Calculated properties

When ZrOs2 (P63/mmc) is measured, the volume is 16.57 Å³/atom (diffraction). SevenNet-0 (machine-learned potential) gives MgZn2-type ZrOs₂ an atomic volume of 17.1 Å3/atom.
MS2 gives tetragonal perovskite KNbO₃ a computed band-gap energy of 1.69 eV.
r2SCAN predicts that magnesium zinc scandium oxide (MgZnSc₄O₈) (F4̄3m) has a theoretical density of 3.933 g/cm^3, an average nearest-neighbor distance ⟨dNN⟩ of 2.051 angstrom, a unit cell dimension a of 8.756 angstrom and an average nearest-neighbor distance at the 6-coordinate Sc site of 2.117 angstrom.
MACE-MPA-0 (machine-learned potential) gives SrLa3As3S (P-6m2) an atomic volume of 33.7 Å3/atom.
PBE+D3(BJ) gives Li₄AsH (I4₁/a) an atomic volume of 14.1 Å3/atom.
PET-OMAD-S (machine-learned potential) gives NiSi₃P₄ (I4̄2m) (+1.5% uniaxial strain along [110]) an energy relative to the unstrained structure of 1.349 meV atom⁻¹ and an axial stress under uniaxial loading (tensile positive) of 1.773 GPa.
optB88-vdW gives SiGe (P3m1) an incompressibility of 71 GPa.
PBE+D3(BJ) predicts that W2O3Se3 (Cmm2) (remark: doubtful) has a shortest O–X distance (X in the first shell) of 1.711 angstrom.
PBE predicts that indium gallium oxide (InGaO₃) (R3̄) (+3.6% biaxial strain in the (0001) plane) has an εzz (z normal to the (0001) plane) of -2.779 %.
PBE predicts that the Cu-Al compound CuAl (Pm3̄m) has an average DOS within approximately ±0.2 eV of the Fermi level of 0.349 states/eV per atom, a mean Fermi velocity ⟨vF⟩ of 8.436 10⁵ m/s, an intraband plasma frequency ωp (isotropic average) of 7.692 eV and a ρ0λ averaged over transport directions of 8.464 10⁻¹⁶ Ω m².
PBE gives iron arsenide (Fe₂As) (P4/nmm) (no spin) an average DOS within approximately ±0.2 eV of the Fermi level of 2.048 states/eV per atom.
PBE predicts that Sr₂Au₃Sb₃O₈ (R32) has a unit cell dimension a of 8.900 angstrom, a unit-cell parameter c of 11.03 angstrom, a theoretical density of 8.294 g/cm^3 and an average nearest-neighbor distance ⟨dNN⟩ of 2.258 angstrom.